Calculated properties

MnFe2Ni5 (space group Cmmm, orthorhombic) was studied in DFT (PBEsol), where its a equals 4.965 Å, its b-axis lattice constant equals 6.985 Å, its c-axis lattice parameter equals 4.984 Å, its D_calc equals 8.841 g cm⁻³ and its mean nearest-neighbour distance equals 2.471 Å.
Within r2SCAN+D3(BJ), C6H15N3O7 (space group P21, monoclinic) (at a pressure of 1.5 GPa) is found to have an a of 7.300 Å, a b-axis lattice constant of 5.332 Å, a D_calc of 1.650 g cm⁻³, a mean nearest-neighbour distance of 1.119 Å, a d_min(H–first shell) of 1.021 Å and a relative volume variation of -6.598 %. In the lab, C6H15N3O7 (P21) shows a = 7.851, b = 5.441, c = 12.806 Å (X-ray diffraction, on the paper's own axes).
Within hybrid DFT (HSE06), MgTl2CdF6 (space group P4/mmm) (at 3 GPa) is found to have an a of 4.258 Å, a c-axis lattice parameter of 8.410 Å, a D_calc of 7.181 g cm⁻³, a mean nearest-neighbour distance of 2.225 Å, a d_min(F–first shell) of 1.917 Å and a longest F bond length in the first coordination shell of 2.129 Å.
Within DFT (r2SCAN), Y6ScInN8 (space group P2/m, monoclinic) (under uniaxial strain of -1.6% in the [100] direction) is found to have an a of 5.833 Å, a b-axis lattice constant of 3.430 Å, a c-axis lattice parameter of 11.27 Å, a D_calc of 6.017 g cm⁻³, a mean nearest-neighbour distance of 2.377 Å and a d_min(Sc–first shell) of 2.314 Å.
Mg4Ta2Pd3Pt3 (space group P4/mmm, tetragonal) was studied in DFT (r2SCAN), where its a equals 4.149 Å, its c-axis lattice parameter equals 10.97 Å, its D_calc equals 11.99 g cm⁻³ and its mean nearest-neighbour distance equals 2.742 Å.
Within r2SCAN+D3(BJ), Zr2VS4Se2 (space group P3m1, trigonal) is found to have an a of 3.495 Å, a c-axis lattice parameter of 19.14 Å, a D_calc of 4.263 g cm⁻³, a mean nearest-neighbour distance of 2.555 Å, a d_min(Zr–first shell) of 2.561 Å and a longest Zr bond length in the first coordination shell of 2.564 Å.
Within hybrid DFT (HSE06), BeCN2 (space group I-42d, tetragonal) is found to have an a of 7.758 Å, a c-axis lattice parameter of 5.030 Å, a D_calc of 2.152 g cm⁻³, a mean nearest-neighbour distance of 1.344 Å, a d_min(C–first shell) of 1.218 Å and a longest C bond length in the first coordination shell of 1.218 Å.
In7AlSb8 (space group Amm2, orthorhombic) (under uniaxial strain of -2% in the [010] direction) was studied in hybrid DFT (HSE06), where its a equals 9.200 Å, its b-axis lattice constant equals 9.010 Å, its c-axis lattice parameter equals 13.10 Å, its D_calc equals 5.521 g cm⁻³, its mean nearest-neighbour distance equals 2.769 Å and its d_min(In–first shell) equals 2.802 Å.
Within DFT (r2SCAN), Ta2NbW8 (space group C2/m, monoclinic) (at a pressure of 6 GPa) is found to have an a of 16.23 Å, a b-axis lattice constant of 3.174 Å, a c-axis lattice parameter of 7.126 Å, a D_calc of 18.07 g cm⁻³ and a mean nearest-neighbour distance of 2.738 Å.
Cd3Mg2Se3Te2 (space group R3m, rhombohedral) (at a pressure of 4 GPa) was studied in DFT (r2SCAN), where its a equals 3.992 Å, its c-axis lattice parameter equals 49.47 Å, its D_calc equals 6.405 g cm⁻³, its mean nearest-neighbour distance equals 2.806 Å and its average nearest-neighbor distance at the 6-coordinate Mg site equals 2.777 Å.
YTaN2O (space group P4mm, tetragonal) (at a pressure of 10 GPa) was studied in hybrid DFT (HSE06), where its a equals 3.926 Å, its c-axis lattice parameter equals 4.083 Å, its D_calc equals 8.281 g cm⁻³ and its mean nearest-neighbour distance equals 2.007 Å.
sigma-Ta2Al (space group P42/mnm) (+2.4% biaxial strain in the (110) plane) was studied in DFT (r2SCAN), where its a equals 9.945 Å, its c-axis lattice parameter equals 5.320 Å, its D_calc equals 12.28 g cm⁻³, its mean nearest-neighbour distance equals 2.687 Å, its d_min(Ta–first shell) equals 2.642 Å and its longest Ta bond length in the first coordination shell equals 3.402 Å. Experimentally, unstrained Ta2Al (Nb2Al type, P42/mnm) has a = 9.828, c = 5.232 Å. Experimentally, unstrained Ta2Al (P42/mnm) has a density of 12.774 g/cm³ (X-ray).
Pd2Sn (space group P63/mmc, hexagonal) was studied in DFT (r2SCAN), where its a equals 4.535 Å, its c-axis lattice parameter equals 5.668 Å, its D_calc equals 10.91 g cm⁻³ and its mean nearest-neighbour distance equals 2.690 Å. As measured, Pd2Sn (paolovite, Pnma) has a density of 11.08 g/cm³ (calculated from cell, X-ray).
Within DFT (r2SCAN), NaLi2CrO4 (space group I-42m, tetragonal) (at a pressure of 5 GPa) is found to have an a of 4.988 Å, a c-axis lattice parameter of 6.575 Å, a D_calc of 3.103 g cm⁻³, a mean nearest-neighbour distance of 1.839 Å, a d_min(Li–first shell) of 1.921 Å and a longest Li bond length in the first coordination shell of 1.921 Å.
Fe3Pt (space group P2/m) was studied in DFT (PBEsol), where its a equals 2.583 Å, its b-axis lattice constant equals 4.041 Å, its c-axis lattice parameter equals 4.951 Å, its D_calc equals 11.92 g cm⁻³, its mean nearest-neighbour distance equals 2.478 Å and its conventional unit cell angle β equals 102.2 °.
Within DFT (r2SCAN), Mo2RhCo (space group P4/mmm, tetragonal) is found to have an a of 3.782 Å, a c-axis lattice parameter of 3.820 Å, a D_calc of 10.75 g cm⁻³ and a mean nearest-neighbour distance of 2.674 Å.
ilmenite-type zinc metatitanate (space group R-3, rhombohedral) (under uniaxial strain of -1% in the [0001] direction) was studied in hybrid DFT (HSE06), where its a equals 5.084 Å, its c-axis lattice parameter equals 13.79 Å, its D_calc equals 5.203 g cm⁻³, its mean nearest-neighbour distance equals 1.900 Å, its d_min(O–first shell) equals 1.868 Å and its longest O bond length in the first coordination shell equals 2.238 Å. When unstrained ZnTiO3 (R-3) is measured, the density is 5.16 g/cm³. When unstrained ZnTiO3 (ilmenite, R-3) is measured, a = 5.08, c = 13.933 Å.
TiAlO3 (space group Pnma) (-3% uniaxial strain along [010]) was studied in DFT (r2SCAN), where its a equals 5.256 Å, its b-axis lattice constant equals 6.888 Å, its c-axis lattice parameter equals 4.881 Å, its D_calc equals 4.617 g cm⁻³, its mean nearest-neighbour distance equals 1.903 Å and its d_min(Ti–first shell) equals 2.042 Å.
Within DFT (PBEsol), EuIrPb (space group P4/nmm, tetragonal) (at a pressure of 4 GPa) is found to have an a of 4.412 Å, a c-axis lattice parameter of 7.030 Å, a D_calc of 13.38 g cm⁻³, a mean nearest-neighbour distance of 2.862 Å and an average nearest-neighbor distance at the 8-coordinate Eu site of 3.098 Å.
Within DFT (r2SCAN), Nb7Co6 μ phase (under uniaxial strain of +1% in the [11-20] direction) is found to have an a of 4.958 Å, a c-axis lattice parameter of 25.76 Å, a D_calc of 9.067 g cm⁻³, a mean nearest-neighbour distance of 2.527 Å, a d_min(Nb–first shell) of 2.497 Å and a longest Nb bond length in the first coordination shell of 3.162 Å.
RuPN (space group Pmn21, orthorhombic) (Pm configuration) was studied in DFT (r2SCAN), where its a equals 2.808 Å, its b-axis lattice constant equals 4.537 Å, its c-axis lattice parameter equals 5.395 Å, its D_calc equals 7.058 g cm⁻³ and its mean nearest-neighbour distance equals 1.827 Å.
Ga2Al2BAs5 (space group R3m, rhombohedral) was studied in DFT (r2SCAN), where its a equals 3.901 Å, its c-axis lattice parameter equals 47.95 Å, its D_calc equals 4.563 g cm⁻³ and its mean nearest-neighbour distance equals 2.337 Å.
Within HSE06+D3, C5FeO5 (space group C2/c, monoclinic) (biaxial ε∥ = +1.2%, (100) plane) is found to have an a of 11.65 Å, a b-axis lattice constant of 6.826 Å, a c-axis lattice parameter of 9.417 Å, a D_calc of 1.830 g cm⁻³, a mean nearest-neighbour distance of 1.203 Å and a d_min(C–first shell) of 1.141 Å. When C5FeO5 (C2/c) is measured, a = 11.71, b = 6.8, c = 9.28 Å (X-ray diffraction, on the paper's own axes).
Within DFT (r2SCAN), TaRh5 (space group Cmmm, orthorhombic) (biaxial ε∥ = +1%, (010) plane) is found to have an a of 3.888 Å, a b-axis lattice constant of 11.39 Å, a c-axis lattice parameter of 3.901 Å, a D_calc of 13.37 g cm⁻³, a mean nearest-neighbour distance of 2.692 Å and a d_min(Rh–first shell) of 2.685 Å.